[DFT-PBEsol] Cd2SeTe [P4/mmm]: atomic volume = 25 Å³/atom
[DFT-r2SCAN] GaBAsSb [Pmm2], pressurized to 6 GPa: atomic volume = 19 Å³/atom
[HSE06+D3(BJ)] ordered ZrS0.5Se0.5Te [P3m1], -0.8% uniaxial deformation along [11-20]: atomic volume = 25 Å³/atom
[rev-vdW-DF2] r-BN [R3m], +3% uniaxial strain along [11-20]: atomic volume = 9 Å³/atom [expt.: unstrained BN (F-43m): volume = 5.91 Å³/atom (diffraction)]
[DFT-r2SCAN] Al3AsSb2 [Imm2], pressurized to 3 GPa: atomic volume = 26 Å³/atom
[optPBE-vdW] SrSe2 [C2/m]: atomic volume = 29 Å³/atom
[DFT-PBEsol] BaSe3 [Cmcm]: atomic volume = 32 Å³/atom [expt.: BaSe3 (P-421m): volume = 28.15 Å³/atom (diffraction)]
[DFT-PBEsol] Cu2CdGeSeSTe2 [Cm]: atomic volume = 24 Å³/atom
[r²SCAN+D4] ZnO2 [Pa-3], +0.5% biaxial strain in the (110) plane: atomic volume = 10 Å³/atom
[DFT-PBEsol] ordered Ba0.5Sr2.5SiO5 [Fmm2]: atomic volume = 14 Å³/atom
[TM] MgTlAlSeTe3 [P1]: atomic volume = 32 Å³/atom
[DFT-HSE06] Y3Ni2Cu [P4/mmm]: atomic volume = 20 Å³/atom
[DFT (LDA)] Sn2TiS3Se3 [P3m1], at 1 GPa: atomic volume = 21 Å³/atom
[DFT-r2SCAN] sodium metagallate [I-42d], -2% (100) biaxial strain: atomic volume = 12 Å³/atom [expt.: unstrained NaGaO2 (Pna21): volume = 13.12 Å³/atom (diffraction)]
[DFT-PBEsol] MgPd2Sn [Fm-3m]: atomic volume = 16 Å³/atom
[DFT-r2SCAN] ordered AlP0.5Sb0.5 [P3m1], pressurized to 1 GPa: atomic volume = 24 Å³/atom
[AM05] VTiCN [R3m], pressurized to 2.5 GPa: atomic volume = 9 Å³/atom
[MS-PBEl] SrLaAuGa [F-43m]: atomic volume = 28 Å³/atom
[revTPSS] inverse Heusler Fe2CoGe: atomic volume = 11 Å³/atom
[PET-OMat-S+D3(BJ) (machine-learned potential)] ordered BeCd0.5Hg0.5S2 [I-4]: atomic volume = 19 Å³/atom
[DFT-PBEsol] ordered Cd0.6Zn0.4Se0.6S0.2Te0.2 [Cm], +2% uniaxial deformation along [010]: atomic volume = 26 Å³/atom
[WC] CsKPt3Se4 [Fmm2]: atomic volume = 28 Å³/atom
[DFT-r2SCAN] ordered LiIn0.5Al0.5Se0.5S1.5 [P1]: atomic volume = 22 Å³/atom
[r²SCAN+D3(BJ)] Cs3BS2O [Pm]: atomic volume = 46 Å³/atom
[DFT-r2SCAN] MgWRh2 [P4/mmm]: atomic volume = 15 Å³/atom
[DFT-r2SCAN] B7N4P3 [I-4m2], at 4.5 GPa: atomic volume = 8 Å³/atom
[SevenNet-0+D3(BJ) (machine-learned potential)] InAl3N3P [Pm]: atomic volume = 14 Å³/atom
[DFT-HSE06] NiGaO3 [P63/mmc], -1% (11-20) biaxial strain: atomic volume = 10 Å³/atom
[HISS] La2AgIn3 [P3m1], pressurized to 1.5 GPa: atomic volume = 27 Å³/atom
[DFT-HSE06] Sn2SSe [I41/amd], at 2 GPa: atomic volume = 25 Å³/atom
[DFT-PBEsol] Ba2SrHf3O9 [P-3m1]: atomic volume = 14 Å³/atom
[DFT-HSE06] ordered Mg0.5Cd0.5Sc4Zr [I4/mmm], +0.8% (110) biaxial strain: atomic volume = 24 Å³/atom